First-principles data

According to MACE-MPA-0 (machine-learned potential), Hf2 Nb1 Pt1 [Fm3̄m, No. 225] (remark: without LO-TO splitting) has a top zone-centre optical mode of 173 cm⁻¹.
According to GGA-PBEsol, Cd1 Cs2 H4 [I4/mmm, No. 139] (remark: without LO-TO splitting) has a top zone-centre optical mode of 1060 cm⁻¹.
According to HSE12s, Ba1 Co1 La2 [R3m, No. 160] (remark: without LO-TO splitting) has a top zone-centre optical mode of 148 cm⁻¹.
According to B3LYP, Ca1 Mn1 O8 S2 [C2/m, No. 12] (using the CaCoS₂O₈ cell parameters) (remark: without LO-TO splitting) has a top zone-centre optical mode of 1246 cm⁻¹.
Experiment gives Te (P3121) a highest zone-centre phonon of 142 cm⁻¹ (Raman). At the GGA-PBEsol level, tellurium (Te) [P3₁21, No. 152] (remark: without LO-TO splitting) shows a top zone-centre optical mode of 126 cm⁻¹.
According to PET-OMat-S (machine-learned potential), Mn4S3Te [Cm] (remark: not the ground state; without LO-TO splitting) has a top zone-centre optical mode of 277 cm⁻¹.
At the r²SCAN level, Nb5V [C2/m] (remark: without LO-TO splitting) shows a top zone-centre optical mode of 199 cm⁻¹.
According to PET-MAD-S 1.6 (machine-learned potential), Cd1 Hg3 Mg1 S5 [R3m, No. 160] (biaxially strained by -1.5% in the (101̄0) plane) (remark: without LO-TO splitting) has a top zone-centre optical mode of 363 cm⁻¹.
According to HISS, Cd2 Cu1 In1 S4 [I4̄2m, No. 121] (remark: without LO-TO splitting) has a top zone-centre optical mode of 330 cm⁻¹.
At the GGA-PBEsol level, Cs1 F5 K2 Rb2 [C2/m, No. 12] (remark: without LO-TO splitting) shows a top zone-centre optical mode of 243 cm⁻¹.
At the r²SCAN level, Co1 La2 Ni1 O6 [R3̄, No. 148] (remark: without LO-TO splitting) shows a top zone-centre optical mode of 576 cm⁻¹.
At the MACE-MPA-0 (machine-learned potential) level, Co2 Mn1 Y2 [Immm, No. 71] (remark: without LO-TO splitting) shows a top zone-centre optical mode of 175 cm⁻¹.
At the GGA-PBEsol level, In6PBi4Sb [P3m1] (remark: without LO-TO splitting) shows a top zone-centre optical mode of 284 cm⁻¹.
At the EAM (force field) level, Au5 Ti1 [Cmmm, No. 65] (under 10 GPa) (remark: without LO-TO splitting) shows a top zone-centre optical mode of 220 cm⁻¹.
At the HSE06 level, Cr1 Ti4 [I4/m, No. 87] (remark: without LO-TO splitting) shows a top zone-centre optical mode of 302 cm⁻¹.
At the MACE-MPA-0 (machine-learned potential) level, Cd3 Pb1 S2 Te2 [P3m1, No. 156] (remark: without LO-TO splitting) shows a top zone-centre optical mode of 219 cm⁻¹.
At the EAM (force field) level, Fe4 Mo1 [I4/m, No. 87] (remark: without LO-TO splitting) shows a top zone-centre optical mode of 286 cm⁻¹.
At the optB88-vdW level, Ge1 Se5 Sn4 [R3̄m, No. 166] (remark: without LO-TO splitting) shows a top zone-centre optical mode of 157 cm⁻¹.
According to HSE06, fluorite-type PtSn2 [Fm-3m] (+1.2% biaxial strain in the (110) plane) (remark: without LO-TO splitting) has a top zone-centre optical mode of 146 cm⁻¹.
According to HSE06, Cd1 Se4 Te1 Zn4 [Cm, No. 8] (remark: without LO-TO splitting) has a top zone-centre optical mode of 218 cm⁻¹.
According to GGA-PBEsol, As1 Rb1 Zn1 [P6̄m2, No. 187] (remark: without LO-TO splitting) has a top zone-centre optical mode of 236 cm⁻¹.
According to PET-MAD-S 1.6 (machine-learned potential), BaPt4Cd [F-43m] (remark: without LO-TO splitting) has a top zone-centre optical mode of 195 cm⁻¹.
At the GGA-PBEsol level, Au1 La1 Sn1 [P6₃mc, No. 186] (biaxially strained by -2% in the (0001) plane) (remark: without LO-TO splitting) shows a top zone-centre optical mode of 168 cm⁻¹.
According to r²SCAN, Mg2 S1 Se1 [I4̄2d, No. 122] (remark: without LO-TO splitting) has a top zone-centre optical mode of 337 cm⁻¹.
According to GGA-PBEsol, As2 Hg1 Na2 Rb2 [R3̄m, No. 166] (remark: without LO-TO splitting) has a top zone-centre optical mode of 239 cm⁻¹.
According to GGA-PBEsol, H6 K1 Rh1 Sr1 [F4̄3m, No. 216] (biaxially strained by +3% in the (110) plane) (remark: without LO-TO splitting) has a top zone-centre optical mode of 1875 cm⁻¹.
According to HSE06+D3, gallium trichloride (GaCl₃) [P1̄, No. 2] (under 3 GPa) (remark: without LO-TO splitting) has a top zone-centre optical mode of 456 cm⁻¹.
According to HSE06, Cu1 Hf1 Zr2 [P4/mmm, No. 123] (remark: without LO-TO splitting) has a top zone-centre optical mode of 172 cm⁻¹.
According to rVV10, bismuth selenochloride (BiSeCl) [P6₃mc, No. 186] (remark: without LO-TO splitting) has a top zone-centre optical mode of 204 cm⁻¹.
At the PET-MAD-S 1.6 (machine-learned potential) level, Sn2PbSi [P3m1] (at 1.5 GPa) (remark: without LO-TO splitting) shows a top zone-centre optical mode of 439 cm⁻¹.
According to r²SCAN, Ga2 Ge1 Se1 [I4̄2d, No. 122] (remark: without LO-TO splitting) has a top zone-centre optical mode of 296 cm⁻¹.
At the r²SCAN level, Al1 Ta1 [P2₁/m, No. 11] (remark: without LO-TO splitting) shows a top zone-centre optical mode of 358 cm⁻¹.